DFT results

Ag3In4 (I4/mmm), ε_[001] = +1.5%, uniaxial by r²SCAN+D3(BJ)-ATM => density of states within about 0.2 eV of the Fermi level 0.345 states/eV per atom, energy relative to the unstrained cell 0.224 meV/atom, uniaxial stress, positive in tension 0.166 GPa
ordered Mg0.5Zn0.5O (R-3m), ε_[0001] = +2.4%, uniaxial by DFT-LDA => mean electron mass 0.25 electron masses
Ir2GaSb (P-6m2), [11-20]–[1-100] shear strain: +4.5% by DFT-LDA => density of states within about 0.2 eV of the Fermi level 0.406 states/eV per atom, mean Fermi velocity 7.166 10⁵ m/s
WN2 (P-6m2), +2% uniaxial strain along [1-100], other dimensions held by r2SCAN meta-GGA => energy relative to the unstrained cell 7.069 meV/atom, uniaxial stress, positive in tension 11.65 GPa
rock-salt HfN (Fm-3m) by r2SCAN meta-GGA => volume 11.5 Å³ per atom [observed: volume 11.53 Å³/atom (diffraction)]
2H delafossite CuInO2 by DFT (PBEsol) => volume 13.8 Å³ per atom [observed: CuInO2 (R-3m): volume 13.60 Å³/atom (diffraction)]
TaWCr2N2 (P4mm) by PET-OMat-S (machine-learned potential) => volume 11.0 Å³ per atom
CoCu (P63/mmc), under biaxial strain of +1% in the (0001) plane by MEAM (force field) => volume 11.7 Å³ per atom
In2O (Pn-3m) by PBE+SOC (remark: without LO-TO splitting) => top optical phonon 264 cm⁻¹
RuIrGeSi (P4mm), under biaxial strain of -0.5% in the (001) plane by SevenNet-l3i5 (machine-learned potential) => lowest optical phonon at the zone centre (negative if imaginary) -41.99 cm⁻¹
MgSiO3 (Cm) by DFT (PBEsol) => mean electron mass 0.38 electron masses
ordered WS0.75Se1.25 (Pm) by PBE+D3(BJ) => volume 18.9 Å³ per atom
HfSiO4 (Cmmm), +1.2% biaxial strain in the (100) plane by HSE06@PBE => theoretical smallest direct gap 3.755 eV
YGa4N5 (R-3m), lattice fixed to that of YSc4N5 by DFT (PBE) => mean distance to the nearest neighbour 2.284 Å, mean distance from the Ga site to its 6 nearest neighbours 2.276 Å
ordered Hf0.5Ti0.5Si2 (F222) by DFT (PBEsol) => energy of formation -0.61 eV per atom
WTe2, isolated sheet, +0.8% in-plane uniaxial strain perpendicular to the shortest lattice vector by DFT (PBE) => energy relative to the unstrained cell 0.629 meV/atom, uniaxial stress, positive in tension 0.671 N/m